Computed values

ordered Zn0.75Cd0.25O (Pm-3m) was studied in PBEsol, where its N(E) within ~0.4 eV of E_F equals 0.032 states/eV per atom.
Neutral sulfur on the antimony site in costibite (cobalt antimony sulfide) (24-atom cell) was studied in rev-vdW-DF2, where its N(E) within ~0.4 eV of E_F equals 0.334 states/eV per atom.
tantalum tungsten carbide (TaWC) (P3m1) was studied in r2SCAN+rVV10, where its mean atomic volume equals 13 A^3/atom.
The (10-10) surface of ScInN2 (R-3m) (3.8 Å film) was studied in PBEsol, where its ionization energy equals 4.4 eV.
Within LDA, germanium substituting for gallium (site 3 of 3) in ordered In0.5Ga1.5O3 (R3) (1 in 12) (remark: doubtful: it includes the strain energy of another functional's geometry) is found to have a ΔE_sub of 1.9 eV.
A neutral nitrogen vacancy (site 1 of 6) in indium gallium nitride (InGa5N6) (P3m1) (36-atom cell, from the pure elements) was studied in PBEsol, where its E_form equals 3.1 eV.
The (11-20) surface of SiC3 (R3m) (5.6 Å film) was studied in PBE+D3(BJ) (remark: doubtful: it includes the strain energy of another functional's geometry), where its surface energy equals 1.7 J/m².
The (110) surface of zinc-blende GaSb (F-43m) (13.0 Å film) was studied in PBEsol, where its ionization energy equals 4.5 eV. Experimentally, it has an ionisation energy of 4.91 eV ((110) face).